{"formula": "Ti2AlC MAX phase", "xc": "GGA-PBEsol", "atomic volume [Å3/atom]": 13.6}
{"formula": "AlB2N2P", "sg": "I-4m2", "xc": "GGA-PBEsol", "atomic volume [Å3/atom]": 9.3}
{"formula": "CuAl", "sg": "P3m1, trigonal", "xc": "GGA-PBEsol", "atomic volume [Å3/atom]": 13.5, "experiment": "CuAl (C2/m): volume 14.03 Å³/atom (diffraction)"}
{"formula": "CsO (cesium peroxide)", "sg": "Immm, orthorhombic", "xc": "BLYP+D3", "atomic volume [Å3/atom]": 28.3, "experiment": "volume 26.11 Å³/atom (diffraction)"}
{"formula": "zinc-blende beryllium selenide", "sg": "F-43m, cubic", "case": "(001) in-plane biaxial strain of -1.5%", "xc": "rSCAN", "atomic volume [Å3/atom]": 16.8}
{"formula": "fluorite-type PtSn2", "sg": "Fm-3m", "xc": "SCAN", "atomic volume [Å3/atom]": 21.9, "experiment": "volume 22.25 Å³/atom (diffraction)"}
{"formula": "diamond (carbon)", "case": "(001) in-plane biaxial strain of -0.8%", "xc": "GGA-PBEsol", "atomic volume [Å3/atom]": 5.5, "experiment": "unstrained C (Fd-3m): volume 5.67 Å³/atom (313 K, diffraction)"}
{"formula": "NaCl-type lutetium mononitride", "xc": "GGA-PBE", "atomic volume [Å3/atom]": 13.5, "experiment": "volume 13.53 Å³/atom (diffraction)"}
{"formula": "γ-TiAl", "sg": "P4/mmm", "xc": "vdW-DF-cx", "atomic volume [Å3/atom]": 15.9}
{"formula": "ordered Ge0.25Si0.75", "sg": "P3m1, trigonal", "xc": "DFT-LDA", "atomic volume [Å3/atom]": 20.0}
{"formula": "InBN2", "sg": "P-4m2, tetragonal", "case": "(110) in-plane biaxial strain of -0.5%", "xc": "SevenNet-0 (machine-learned potential)", "atomic volume [Å3/atom]": 10.3}
{"formula": "CdZn2SSe2", "sg": "I-4m2, tetragonal", "xc": "GGA-PBEsol", "atomic volume [Å3/atom]": 23.1}